Simulation summary

DFT (r2SCAN) run on Mg3CuAg2In3 in P-62m finished: closest Cu–In contact distance = 2.71 Å, closest Ag–In contact distance = 2.86 Å, closest Mg–Cu contact distance = 2.95 Å
DFT (r2SCAN) run on Rh4Si3Sb in Pm finished: mean atoms-in-molecules (AIM) charge on Rh = -0.73 e, mean atoms-in-molecules (AIM) charge on Si = 0.78 e, mean atoms-in-molecules (AIM) charge on Sb = 0.56 e
r2SCAN+U run on V5MgO12 in P1 finished: C24 = -17.5 GPa, C25 = 1.6 GPa, C26 = -2.5 GPa, C34 = -7.1 GPa, C35 = -13.3 GPa, C36 = -3.8 GPa
DFT (r2SCAN) run on TiN in R3m finished: ωp = 1.81 eV, root-mean-square Fermi velocity = 2.59 ×10⁵ m/s, ρ·λ = 41.2 ×10⁻¹⁶ Ω m², minimum plasma frequency = 1.60 eV, ωp,max = 1.90 eV, product of resistivity and electron mean free path along the most favourable axis = 36.6 ×10⁻¹⁶ Ω m² [lab value: TiN (Fm-3m): plasma energy = 7 eV]
r2SCAN+U+rVV10 run on Cr(NH3)2HP2O7·3H2O in P-1 finished: E_above_hull = 25 meV/atom, density = 2.15 g/cm3
DFT (r2SCAN) run on Sr8Y in I4/mmm finished: Sr–Sr nearest-neighbor distance = 3.93 Å, closest Sr–Y contact distance = 4.00 Å
DFT (r2SCAN) run on MgLa2S3 in P-3m1 finished: interband ε2 at 0.5 eV = 16, interband ε2 at 0.75 eV = 2.8, interband ε2 at 1 eV = 2.7, interband ε2 at 1.25 eV = 9.6, interband ε2 at 1.5 eV = 18, interband ε2 at 2 eV = 3.4
DFT (r2SCAN) run on RuAg2F8 in C2/m finished: maximum spin moment within an atomic sphere = 1.59 Bohr magnetons
DFT (r2SCAN) run on ordered Ba0.125Sr0.75Ca0.125 in C2/m finished: C11 = 14.1 GPa, C12 = 10.8 GPa, C13 = 9.0 GPa, C22 = 21.0 GPa, C23 = 3.6 GPa, C33 = 22.3 GPa
DFT (r2SCAN) run on ScGa in Cmcm finished: mean atomic volume = 19.9 Å³/atom [lab value: volume = 19.98 Å³/atom (diffraction)]
DFT (r2SCAN) run on AgZr4Hf in P4/mmm finished: volume-normalized absorption cross section of a small nanosphere in water (400–700 nm) = 16 μm²/μm³, volume-normalized absorption cross section of a small nanosphere in water (700–1350 nm) = 4.4 μm²/μm³
r2SCAN shifted to the HSE06 gap run on Sn2OCN2 in Pccn finished: calculated E_onset − Eg = 0.37 eV, threshold energy for direct absorption of 10 per micrometer = 2.99 eV, direct absorption coefficient at 589 nm = 0.00 per μm, ideal PCE at 0.5 μm absorber thickness (direct transitions only) = 12.0 %
r2SCAN shifted to the HSE06 gap + SOC run on Ca2SI2 in R-3m finished: zero-frequency electronic refractive index = 2.03, ε∞ = 4.12, refractive index at 589 nm = 2.10, long-wavelength Δn = 0.002, birefringence value (Δn) at λ = 589 nm = 0.002, Abbe coefficient = 21
r2SCAN+rVV10 run on Zr5As2Te4 in R-3m finished: avg. Im ε_inter for λ from 800 to 2500 nm = 30
DFT (r2SCAN) run on WTa11 in Cmmm finished: resistivity × MFP, worst axis = 7.08 ×10⁻¹⁶ Ω m²
hybrid DFT (HSE06) run on CdCl6 in P-1 finished: calculated band gap Eg = 3.78 eV
DFT (r2SCAN) run on ZnZr4S8 in R-3m finished: real part of the dielectric function at 633 nm = 7.6, absorptive part ε2 of the complex permittivity for 633 nm light = 1.2
DFT (r2SCAN) run on Zn9Co3Sc in C2/m finished: C44 = 92.3 GPa, C55 = 51.9 GPa, C66 = 46.4 GPa, C15 = -4.0 GPa, C25 = -4.3 GPa, C35 = 4.4 GPa
DFT (r2SCAN) run on RuCoZr2 in P4/mmm finished: Zr-site Vzz = 0.33 ×10²¹ V/m², asymmetry parameter of the electric field gradient at Zr = 0.00, Zr quadrupolar coupling magnitude = 1.41 MHz, max. NQR freq. (Zr) = 0.423 MHz, Co-site Vzz = 0.63 ×10²¹ V/m², asymmetry parameter of the electric field gradient at Co = 0.00
r2SCAN+rVV10 shifted to the HSE06 gap run on MgPbCaCl6 in P-31c finished: ordinary refractive index at 589 nm = 1.88, index of refraction along c at a wavelength of 589 nm = 1.86
DFT (r2SCAN) run on CuLuO3 in Pnma finished: b-axis electron effective mass = 0.96 m0, me* along c = 1.4 m0, electron effective mass along the a axis = 3.1 m0
DFT (r2SCAN) run on GaMgAs in C2 finished: occupied As 4p band center relative to the valence band maximum = -3.01 eV
r2SCAN+U run on MgMn2V4O12 in C2 finished: average Bader volume of Mg = 5.1 Å³, average Bader volume of Mn = 9.7 Å³, average Bader volume of V = 8.1 Å³, average Bader volume of O = 16.0 Å³
r2SCAN+rVV10 run on MoTa2Te6 in C2/m finished: N(EF) = 0.27 per eV per atom
DFT (r2SCAN) run on GaCuTa in Amm2 finished: gallium 4p occupation number per atom = 2.5, DOS-weighted average of E − EF over occupied Ga 4p states = -4.06 eV
r2SCAN+rVV10 run on RbNaPaS3 in P21/m finished: spin splitting between the valence band edges = 2.02 eV, energy separation between the spin-up and spin-down conduction band minima = 0.26 eV
DFT (r2SCAN) run on Al2Cu2Pd2ZrHf in P-4m2 finished: hafnium 5d occupation number per atom = 3.2, DOS-weighted average of E − EF over occupied Hf 5d states = -2.78 eV, zirconium 4d occupation number per atom = 3.2, DOS-weighted average of E − EF over occupied Zr 4d states = -2.53 eV, palladium 4d occupation number per atom = 9.2, DOS-weighted average of E − EF over occupied Pd 4d states = -3.92 eV
DFT (r2SCAN) run on Na3TbDy2O6 in C2/m finished: mean atomic volume = 13.8 Å³/atom
DFT (r2SCAN) run on Ga2Pt3La2 in Cmcm finished: average Bader volume of La = 20.7 Å³, average Bader volume of Pt = 25.8 Å³, average Bader volume of Ga = 14.9 Å³
DFT (r2SCAN) run on AgGaGeS4 in P1 finished: n-type DOS effective mass = 0.44 m0, conduction band effective density of states Nc at 300 K = 7.4e+18 per cm³, energy offset of the second conduction band from the first = 0.07 eV, hole mass = 4.2 m0, mdh* = 7.2 m0, valence-band effective DOS at 300 K = 4.9e+20 per cm³
DFT (r2SCAN) run on In2Ag2GeO6 in C2/m finished: n-type DOS effective mass = 0.39 m0, conduction band effective density of states Nc at 300 K = 6.2e+18 per cm³, energy offset of the second conduction band from the first = 3.90 eV, hole mass = 1.9 m0, mdh* = 3.2 m0, valence-band effective DOS at 300 K = 1.4e+20 per cm³
DFT (r2SCAN) run on AgLa2SbS5 in Cmc21 finished: average Bader volume of Ag = 19.4 Å³, average Bader volume of La = 21.1 Å³, average Bader volume of Sb = 20.1 Å³, average Bader volume of S = 25.8 Å³